Computed values

CoNiTe2 [P-3m1, trigonal], -1% uniaxial strain along [0001] by SevenNet-l3i5 (machine-learned potential) → mean atomic volume 18 Å³ per atom
Co2Si [P63/mmc, hexagonal], on the lattice of Pd2Si by PBE → mean nearest-neighbour distance 2.549 Å, average distance from the Co site to its first coordination shell 2.743 Å
PbFe2ZrO6 [R3, rhombohedral] by PBE (remark: doubtful) → electron effective mass 6.99 m_0
LaYCO [R3m] by LDA (VWN) → computed band gap 0.0 eV
ordered Cd0.25Mg0.75S [Amm2, orthorhombic] by HSE06@PBE → computed band gap 3.6 eV
Cs2SnPbCl3Br3 [Pm], at 1.5 GPa by PBE (remark: doubtful) → mean nearest-neighbour distance 2.991 Å, shortest bond length from Cl to its first coordination sphere 2.763 Å, maximum distance from Cl to its first-shell neighbors 2.872 Å
PtCoOSe [R3m], +0.8% biaxial strain in the (0001) plane by PBEsol → out-of-plane strain ε_⊥ for the (0001) orientation -0.423 %
Fe2CoNi [Cm, monoclinic] by LDA → magnetization M 1.8 μ_B/atom
MoAl2 [I4/mmm, tetragonal] by MACE-MPA-0 (machine-learned potential) → ΔH_f -0.1 eV atom⁻¹
rock-salt ZrN by PET-OMAD-S (machine-learned potential) → polycrystalline longitudinal sound velocity 7.513 km s⁻¹, shear sound speed (polycrystalline) 4.251 km s⁻¹, θ_D from the mean sound velocity 618.7 K [experiment: Debye temperature = 515 K (calorimetric)]
fcc Ag by PET-OMat-S (machine-learned potential) → incompressibility 87 GPa [experiment: bulk modulus = 103.6 GPa (fcc, 298 K)]
Ta2PAsS6 [Cm, monoclinic] by PBE+D3(BJ) → mean atomic volume 20 Å³ per atom
WSeTe [P3m1, trigonal], -1.2% biaxial strain in the (0001) plane by rev-vdW-DF2 → mean atomic volume 23 Å³ per atom
SnAl2 [P6222, hexagonal] by r2SCAN → ΔH_f 0.3 eV atom⁻¹
TaGe [F-43m, cubic] by rev-vdW-DF2 → mean atomic volume 25 Å³ per atom
BaSr2Co3O6 [C2, monoclinic] by LDA → mean atomic volume 14 Å³ per atom
ordered AlP0.8As0.2 [Imm2, orthorhombic], -1% uniaxial strain along [100] by PBEsol → mean atomic volume 21 Å³ per atom
In5PAs4 [I-4m2], +1.5% biaxial strain in the (001) plane by PBE → out-of-plane strain ε_⊥ for the (001) orientation -1.623 %
Pt2Cu3Al5 [P4/mmm, tetragonal], +1.5% biaxial strain in the (001) plane, other dimensions held by revPBE (remark: doubtful) → DOS near E_F (about ±0.2 eV) 0.323 states/eV per atom
SrZrO3 [Imma, orthorhombic] by AM05 (remark: doubtful) → directional harmonic mean hole mass ⟨1/m_h*⟩⁻¹ 2.148 m_0
BiAlO2Te [I4mm, tetragonal] by r2SCAN → computed band gap 0.5 eV
CdGeAs2 [Amm2, orthorhombic], -1% biaxial strain in the (001) plane by SevenNet-0 (machine-learned potential) → strain energy 0.388 meV/atom, mean in-plane stress (negative in compression) -0.237 GPa
trigonal Te [P3121] by PBE → mean atomic volume 35 Å³ per atom [experiment: volume = 33.94 Å³/atom (diffraction)]
RhAl2 [P4/mmm, tetragonal] by PBEsol → theoretical density 5.242 g/cm^3, mean nearest-neighbour distance 2.530 Å, lattice constant a 4.229 Å, cell parameter along the c axis 2.779 Å, mean bond length between the Rh site and its 10 nearest neighbours 2.580 Å